According to r²SCAN, Ni2(PO4)F [P21/c] has a bulk modulus B of 91 GPa.

According to r²SCAN, NbHfC<sub>2</sub> [R-3m, No. 166] has a bulk modulus B of 280 GPa.

According to r²SCAN, Mg<sub>13</sub>GeO<sub>12</sub> [R-3m, No. 166] has a bulk modulus B of 148 GPa.

At the r²SCAN level, Co<sub>3</sub>Ge<sub>2</sub> [Pnma, No. 62] shows a bulk modulus B of 163 GPa.

According to r2SCAN+rVV10, Ta(AsO3)(TeO3) [P21] has a bulk modulus B of 44 GPa.

At the r2SCAN+rVV10 level, Ta<sub>2</sub>ScS<sub>6</sub> [C2/m, No. 12] shows a bulk modulus B of 41 GPa.

According to r2SCAN+rVV10, GeSb<sub>2</sub>Se<sub>4</sub> [R3m, No. 160] has a bulk modulus B of 37 GPa.

At the r²SCAN level, Al<sub>4</sub>MgCaC<sub>4</sub> [P-3m1, No. 164] shows a bulk modulus B of 138 GPa.

According to r²SCAN, Ni2GeO4 [Fd-3m] has a bulk modulus B of 210 GPa. Experimentally, it has a bulk modulus of 203 GPa.

At the r²SCAN level, V<sub>2</sub>ScAgTe<sub>4</sub> [Pmna, No. 53] shows a bulk modulus B of 64 GPa.

According to r²SCAN, Al<sub>2</sub>Ca<sub>3</sub>SrSi<sub>6</sub> [P-3m1, No. 164] has a bulk modulus B of 57 GPa.

According to r²SCAN, Fe<sub>8</sub>Tl<sub>5</sub>Te<sub>10</sub> [I4/m, No. 87] has a bulk modulus B of 31 GPa.

At the r²SCAN level, strontium tetraborate [Pmn2<sub>1</sub>, No. 31] shows a bulk modulus B of 160 GPa.

According to r²SCAN, AlGaCu<sub>2</sub>S<sub>4</sub> [I-4, No. 82] has a bulk modulus B of 87 GPa.

At the r2SCAN+rVV10 level, ordered In<sub>0.25</sub>Ga<sub>0.75</sub>S [P2<sub>1</sub>/m, No. 11] shows a bulk modulus B of 32 GPa.

At the PBEsol level, C40 niobium disilicide [P6<sub>2</sub>22, No. 180] shows a bulk modulus B of 188 GPa. In experiments on it, the bulk modulus is 191.5 GPa (single crystal, resonant ultrasound spectroscopy).

At the r2SCAN+rVV10 level, Au<sub>2</sub>Cu<sub>2</sub>Pt<sub>3</sub>IrAs [Amm2, No. 38] shows a bulk modulus B of 208 GPa.

According to r2SCAN+U, Fe<sub>2</sub>Be<sub>2</sub>GeSiO<sub>8</sub> [R3, No. 146] has a bulk modulus B of 149 GPa.

At the r²SCAN level, Fe<sub>3</sub>CrSi<sub>4</sub> [R3, No. 146] shows a bulk modulus B of 191 GPa.

According to r²SCAN, AlLaBa<sub>3</sub>GeO<sub>8</sub> [P2<sub>1</sub>/m, No. 11] has a bulk modulus B of 77 GPa.

According to r2SCAN+rVV10, GaBeAsTe [P3m1, No. 156] has a bulk modulus B of 67 GPa.

At the r²SCAN level, ZrSc<sub>3</sub>C<sub>3</sub>O [Pmmm, No. 47] shows a bulk modulus B of 185 GPa.

At the r2SCAN+rVV10 level, MgNa<sub>2</sub>Te<sub>2</sub> [Ibam, No. 72] shows a bulk modulus B of 22 GPa.

According to PBEsol, Ni<sub>4</sub>MgH<sub>4</sub> [I4/m, No. 87] has a bulk modulus B of 148 GPa.